DFT results

r2SCAN+rVV10 gives orthorhombic ordered GaSe0.5S0.5 (Pnma) a K0 of 33 GPa.

r2SCAN+U predicts that orthorhombic Ca14CuCdO16 (Pmmm) has a K0 of 117 GPa.

r2SCAN predicts that orthorhombic ZrSnTe4 (Cmc21) has a K0 of 18 GPa.

r2SCAN+rVV10 predicts that monoclinic K2In2Te3 (C2/m) has a K0 of 21 GPa.

r2SCAN predicts that Ru2Ir (Cmcm) has a K0 of 355 GPa. Measurements on Ru2Ir (alloy, P63/mmc) find a bulk modulus of 316 GPa (X-ray diffraction in a diamond anvil cell).

r2SCAN+rVV10 gives cubic BaPtAs (P213) a K0 of 81 GPa.

r2SCAN predicts that BaSb (P-62m) has a K0 of 30 GPa.

r2SCAN+rVV10 predicts that orthorhombic Y3Mg2Zn9 (Immm) has a K0 of 77 GPa.

r2SCAN gives δ-Pd2Al3 (P-3m1) a K0 of 141 GPa.

r2SCAN predicts that α-magnesium sulphate has a K0 of 77 GPa. Measurements on it find a bulk modulus of 64.11 GPa (neutron powder diffraction to 6.4 GPa at room temperature).

r2SCAN predicts that orthorhombic CaV2O5 (Pmmn) has a K0 of 80 GPa.

PBEsol predicts that orthorhombic Ti2CN (Imma) has a K0 of 286 GPa.

r2SCAN predicts that orthorhombic Mn3Sn2 (Pnma) has a K0 of 70 GPa.

r2SCAN gives cubic YPd3S4 (Pm-3n) a K0 of 116 GPa.

r2SCAN predicts that cubic TlPaO3 (Pm-3m) has a K0 of 147 GPa.

PBEsol gives Ni3Be2Si (P-3m1) a K0 of 207 GPa.

r2SCAN gives tetragonal BaIrGe3 (I4mm) a K0 of 90 GPa.

r2SCAN+rVV10 predicts that TeSO4 (Cc) has a K0 of 32 GPa.

r2SCAN+rVV10 gives monoclinic CaY2Se2S2 (P2/m) a K0 of 50 GPa.

r2SCAN predicts that cubic KNa2Sb (Fm-3m) has a K0 of 21 GPa.

r2SCAN gives trigonal Na2SrO2 (P-3m1) a K0 of 69 GPa.

r2SCAN+U gives rhombohedral nickel tellurite (R-3) a K0 of 29 GPa.

r2SCAN predicts that Sc2TaOs3 (Cmmm) has a K0 of 217 GPa.

r2SCAN predicts that orthorhombic AcPd2Tl (Pmma) has a K0 of 73 GPa.

r2SCAN+rVV10 predicts that tetragonal MgZnGe2As4 (I-4) has a K0 of 66 GPa.

r2SCAN predicts that tetragonal RbLa2Ti2NbO10 (P4mm) has a K0 of 96 GPa.

PBEsol predicts that tetragonal Zr2Nb2Rh (I4/mmm) has a K0 of 160 GPa.

r2SCAN gives tetragonal RbCaAg2Te4 (I4mm) a K0 of 32 GPa.

r2SCAN gives triclinic Bi4Ta2O11 (P-1) a K0 of 88 GPa.

r2SCAN gives orthorhombic Sc3Ni2Si3 (Cmcm) a K0 of 130 GPa.

r2SCAN gives rhombohedral Sc3MgNi4 (R-3m) a K0 of 111 GPa.

r2SCAN+rVV10 predicts that BaSI (Immm) has a K0 of 21 GPa.